1. Ga4TiO8 (space group Cmc21), no spin: r²SCAN mean atomic volume 10.3 Å3/atom
2. BaCu2Te2 (space group Pnma): r2SCAN+rVV10 formation energy from the elements -0.87 eV atom⁻¹
3. Ir4Zn3Si (space group I4/mmm), (100) surface: r²SCAN surface energy γ 2.00 J m⁻²
4. Ga4SnSb2Te (space group #121): r²SCAN calculated E_g 0.36 eV
5. Cs3HTe2 (space group #14), (010)-oriented surface: r2SCAN+rVV10 surface energy γ 0.22 J m⁻²
6. MgZn3Te4 (space group I-42m): the study of doping limits (r2SCAN+rVV10, against HSE06's band edges) n-type doping limit below the conduction band minimum 0.45 eV, p-type Fermi level limit above E_v -0.25 eV, larger of the n-type and p-type doping limits 0.45 eV
7. ZnAl2SnN4 (space group #121): r²SCAN calculated E_g 2.06 eV
8. FeGa (space group P4/mmm): r2SCAN+rVV10 formation energy from the elements -0.12 eV atom⁻¹
9. AgZn2AlS4 (space group #121): HSE calculated direct gap E_g^dir 3.10 eV
10. Bi2MoO6 (space group #41): HSE mean atomic volume 14.3 Å3/atom [experiment: Bi2MoO6 (Pca21): volume = 13.64 Å³/atom (diffraction)]
11. Nb2MoB2 (space group #127), (201)-oriented surface: r²SCAN ΔE_O* (r2SCAN) -2.212 eV
12. HfFe3 (space group #194), (10-10)-oriented surface: learned potential, on a structure that it relaxed and DFT didn't ΔE_C* (MLFF energy and relaxation, not DFT-relaxed) 0.81 eV, ΔE_O* (MLFF energy and relaxation, not DFT-relaxed) -2.95 eV, MLIP-predicted adsorption energy difference (C minus O) at the MLIP-optimized geometry without DFT reoptimization 3.758 eV